Computed values

crystal, space group, case, theory, remark, result, experiment
CaO5Se2, C2/c, "(001)-oriented surface, t_film = 13.4 Å", DFT-HSE06, -, surface energy per unit area 0.19 J m-2, -
Bi2Te3-type In2Te3, R-3m, "Ta_In defect, dopant: Ta, 12.5%", SCAN, -, density of states N(E) averaged over approximately EF ± 0.4 eV 0.268 states/eV per atom, -
SrI2-type EuI2, -, "(010)-oriented surface, t_film = 14.8 Å", DFT-r2SCAN, -, electron affinity χ 3.07 eV, -
LaPdSi, P63/mmc, "(11-20)-oriented surface, t_film = 4.2 Å", MS-PBEl, doubtful: it includes the strain energy of another functional's geometry, surface energy per unit area 1.24 J m-2, -
Ag3Al2GaS6, P31m, -, DFT-PBEsol, -, compression modulus 86 GPa, -
GaMg2, P63/mmc, -, DFT-r2SCAN, -, atomic volume 20.3 A^3/atom, GaMg2 (P-62c): volume = 20.15 Å³/atom (diffraction)
Ga5N2P2Sb, Cm, -, DFT-r2SCAN, -, density of states N(E) averaged over approximately EF ± 0.4 eV 0.119 states/eV per atom, -
Al5As2GaSb4, P3m1, -, HLE16, -, calculated widest DOS gap near the Fermi level EF 0.678 eV; calculated highest occupied to lowest unoccupied eigenvalue gap 0.678 eV, -
Al4MgY, Immm, "(100)-oriented surface, t_film = 4.5 Å", DFT-PBEsol, -, work function 4.15 eV, -
Ag, Fm-3m, "Ir substituting for Ag, 1 in 27", r2SCAN+SOC, doubtful, density of states N(E) averaged over approximately EF ± 0.4 eV 0.269 states/eV per atom, -
IrPt8, I4/mmm, "(110)-oriented surface, t_film = 17.6 Å", r2SCAN+SOC, -, calculated bandgap 0.00 eV, -
Cr3Mn4Ru, Pmmm, -, DFT-PBEsol, doubtful, density ρ 8.763 g/cm3; mean distance to the closest neighbouring atom 2.385 Å; lattice parameter a 2.825 Å; b-axis lattice constant 4.019 Å; c 7.958 Å; average nearest-neighbor distance around Mn (CN = 8) 2.451 Å, -
Au3Ca2Y2, R-3m, "(0001)-oriented surface, t_film = 16.3 Å", DFT-r2SCAN, -, density of states N(E) averaged over approximately EF ± 0.2 eV 0.760 states/eV per atom, -
Li2FeSiO4, Pmn21, "Cu substituting for Fe, 1 in 4", DFT-PBEsol, -, ΔE_sub -0.09 eV, -
Ag3In, I4/mmm, -, DFT-r2SCAN, -, enthalpy of formation -0.05 eV atom⁻¹, -
Al4CoGe2Sc2, I4/mmm, "(100)-oriented surface, t_film = 6.0 Å", DFT-HSE06, -, density of states N(E) averaged over approximately EF ± 0.2 eV 0.341 states/eV per atom, -
Cr2V3W3, Fmmm, -, MACE-MPA-0 (machine-learned potential), -, shear sound speed (polycrystalline) 2.886 km s⁻¹; Debye temperature ΘD from the average sound velocity 398.6 K, -
MoS2Se2Ti, P3m1, "Cl_S defect (next to 3 Ti), substitution level 1/8", rVV10, -, density of states N(E) averaged over approximately EF ± 0.4 eV 0.358 states/eV per atom, -
CuTi3, P4/mmm, "(110)-oriented surface, t_film = 8.1 Å", SOGGA, -, density of states N(E) averaged over approximately EF ± 0.2 eV 1.491 states/eV per atom, -
CaCu2Zn2, I4/mmm, -, DFT-r2SCAN, -, lattice parameter a 4.057 Å; c 10.48 Å, -
ScFe2Pt9, P4/mmm, -, HSE12, not the ground state, density of states N(E) averaged over approximately EF ± 0.4 eV 0.268 states/eV per atom; near-EF spin polarization -18.35 %; largest atomic spin magnetic moment 3.947 μ_B, -
CdZn5SeTe5, Cm, "neutral Cd-on-Zn antisite (site 3 of 5), 36-atom cell", DFT-PBEsol, -, mean outward relaxation of the nearest neighbours around the defect 0.138 Å; largest host-atom relaxation distance 0.173 Å, -
AgSTeY, Cmm2, -, DFT (LDA), -, hole effective mass (harmonic mean over directions) 0.429 m0, -
AgNi2GaF8, Cmmm, "neutral Ni vacancy, 24-atom cell", rMS-RPBEl, -, net spin magnetisation per cell 4.005 μ_B; largest atomic spin magnetic moment 1.735 μ_B, -